Simulation summary

## monoclinic CdBiS2Br (space group C2/m, No. 12)
PET-OMAD-S (machine-learned potential) results
average volume per atom: 24 Å³/atom
measured: volume 24.94 Å³/atom (293 K, diffraction)

## rock-salt lithium fluoride
GGA-PBEsol results
average volume per atom: 8 Å³/atom
measured: volume 8.17 Å³/atom (diffraction)

## trigonal GeSn5 (space group P3m1, No. 156)
GGA-PBEsol results
average volume per atom: 33 Å³/atom

## orthorhombic zinc germanium nitride
PBE+D3+U results
average volume per atom: 11 Å³/atom
measured: volume 11.40 Å³/atom (diffraction)

## Pb6HgZnS8 (space group P2/m)
optB88-vdW results
average volume per atom: 27 Å³/atom

## monoclinic AsAl2BN4 (space group Pm, No. 6)
GGA-PBEsol results
average volume per atom: 10 Å³/atom

## tetragonal SrMnCoAs2 (space group I-4m2, No. 119), (001) in-plane biaxial strain of +1.6%
MACE-MPA-0 (machine-learned potential) results
average volume per atom: 19 Å³/atom

## monoclinic Zr2Ti2CoPt (space group C2/m, No. 12), (100) in-plane biaxial strain of +2%
GGA-PBEsol results
average volume per atom: 17 Å³/atom

## trigonal PbGeCSi (space group P3m1, No. 156), under an applied pressure of 1.5 GPa
LDA results
average volume per atom: 19 Å³/atom

## monoclinic VPtTe4 (space group C2/m, No. 12), -1.5% strain applied along the [001] axis
PBE+D3(BJ) results
average volume per atom: 24 Å³/atom

## tetragonal PbSnHf2O6 (space group P4/mmm, No. 123)
MACE-MPA-0 (machine-learned potential) results
average volume per atom: 14 Å³/atom

## WMoS3Te (space group P3m1)
MACE-MPA-0+D3(BJ) (machine-learned potential) results
average volume per atom: 19 Å³/atom

## trigonal InGaSSe (space group P3m1, No. 156)
PET-OMat-S+D3(BJ) (machine-learned potential) results
average volume per atom: 25 Å³/atom

## tetragonal CdZnSe2 (space group I-42d, No. 122)
r²SCAN results
average volume per atom: 25 Å³/atom

## WRuO4 (space group Cmmm), -1.2% biaxial strain in the (001) plane
GGA-PBE results
average volume per atom: 11 Å³/atom

## hexagonal ScCuCr3O8 (space group P63mc, No. 186)
PBE+U results
average volume per atom: 11 Å³/atom

## monoclinic NaLaScNbO6 (space group C2/m, No. 12), +3% strain applied along the [100] axis
GGA-PBEsol results
average volume per atom: 13 Å³/atom

## tetragonal In2BAlN4 (space group I-4, No. 82), (001) in-plane biaxial strain of +1%
r²SCAN results
average volume per atom: 11 Å³/atom

## LiSrZrNbO6 (space group F-43m)
SevenNet-l3i5 (machine-learned potential) results
average volume per atom: 14 Å³/atom

## orthorhombic FeCoNi2B2 (space group Fmm2, No. 42)
SevenNet-l3i5 (machine-learned potential) results
average volume per atom: 9 Å³/atom

## monoclinic YScTa2O8 (space group P2, No. 3), -1% strain applied along the [010] axis
GGA-PBEsol results
average volume per atom: 12 Å³/atom

## cubic NiCu (space group Pm-3m, No. 221)
GGA-PBE results
average volume per atom: 11 Å³/atom

## Ba3In2O6 (space group I4/mmm), -2.4% biaxial strain in the (100) plane
GGA-PBEsol results
average volume per atom: 17 Å³/atom
measured: unstrained Ba3In2O6 (I4/mmm): volume 17.29 Å³/atom (diffraction)

## orthorhombic HfVO4 (space group Pmc21, No. 26)
MACE-MPA-0 (machine-learned potential) results
average volume per atom: 19 Å³/atom

## rhombohedral CeHf (space group R-3m, No. 166)
GGA-PBEsol results
average volume per atom: 23 Å³/atom

## B1 indium nitride
GGA-PBE results
average volume per atom: 13 Å³/atom
measured: InN (P63mc): volume 15.39 Å³/atom (diffraction)

## L12 Pt3Sn, under an applied pressure of 7.5 GPa
MACE-MPA-0 (machine-learned potential) results
average volume per atom: 16 Å³/atom
measured: Pt3Sn (Pm-3m) at ambient pressure: volume 16.00 Å³/atom (diffraction)

## tetragonal Hf2N (dihafnium nitride) (space group P42/mnm, No. 136)
PET-OMAD-S (machine-learned potential) results
average volume per atom: 15 Å³/atom

## bixbyite indium oxide
r²SCAN results
average volume per atom: 13 Å³/atom
measured: volume 12.94 Å³/atom (diffraction)

## wurtz-stannite Li2CdSnS4, (001) in-plane biaxial strain of +2.4%
r²SCAN results
average volume per atom: 24 Å³/atom
measured: unstrained Li2CdSnS4 (Pmn21): volume 22.48 Å³/atom (296 K, diffraction)

## rhombohedral ReAg2Cl6 (space group R-3, No. 148), (0001) in-plane biaxial strain of -1.6%
rev-vdW-DF2 results
average volume per atom: 22 Å³/atom
measured: unstrained ReAg2Cl6 (R-3): volume 23.19 Å³/atom (293 K, diffraction)

## orthorhombic KAuS5 (space group Ibam, No. 72)
LDA results
remark: doubtful: it relaxed to a cell whose proportions differ from the given one's by over 8%
average volume per atom: 22 Å³/atom
measured: volume 24.59 Å³/atom (diffraction)